{"compound": "Ca5InAl5", "space_group": "P-6m2, No. 187", "method": "r2SCAN", "volume [Å³/atom]": 25.5}
{"compound": "YAgSn2S4", "space_group": "P2/m, No. 10", "method": "r2SCAN", "volume [Å³/atom]": 23.1}
{"compound": "MgVSiO5", "space_group": "Cc", "method": "r²SCAN+U", "volume [Å³/atom]": 10.3}
{"compound": "Mg2AgAuGa", "space_group": "P21/m, No. 11", "method": "r2SCAN", "volume [Å³/atom]": 18.2}
{"compound": "KCoTaSe3", "space_group": "P21/m", "method": "r2SCAN", "volume [Å³/atom]": 23.0}
{"compound": "K2Np3O8(SeO3)2", "space_group": "P-1, No. 2", "method": "r²SCAN+U", "volume [Å³/atom]": 17.0}
{"compound": "Li4CoF7", "space_group": "Imm2, No. 44", "method": "r²SCAN+U", "volume [Å³/atom]": 11.7}
{"compound": "AgSnSbS4", "space_group": "Imma", "method": "r2SCAN", "volume [Å³/atom]": 23.9}
{"compound": "BaBiAsO6", "space_group": "P312, No. 149", "method": "r2SCAN", "volume [Å³/atom]": 15.5}
{"compound": "V2(OH)2BrCl", "space_group": "P3m1, No. 156", "method": "r²SCAN+U+rVV10", "volume [Å³/atom]": 13.7}
{"compound": "K3MnZr2Te6", "space_group": "C2/m", "method": "r²SCAN+rVV10", "volume [Å³/atom]": 31.7}
{"compound": "HoSb (holmium antimonide)", "space_group": "Fm-3m, No. 225", "method": "r²SCAN+rVV10", "volume [Å³/atom]": 28.8, "expt.": "volume 28.79 Å³/atom (diffraction)"}
{"compound": "CsRbS2", "space_group": "Pnma, No. 62", "method": "r²SCAN+rVV10", "volume [Å³/atom]": 36.4}
{"compound": "Zr3RuRh2", "space_group": "P4/mmm, No. 123", "method": "r2SCAN", "volume [Å³/atom]": 17.5}
{"compound": "Mg2RuPt9", "space_group": "P4/mmm, No. 123", "method": "r2SCAN", "volume [Å³/atom]": 15.1}
{"compound": "RbBiSnBr6", "space_group": "P312, No. 149", "method": "r²SCAN+rVV10", "volume [Å³/atom]": 38.9}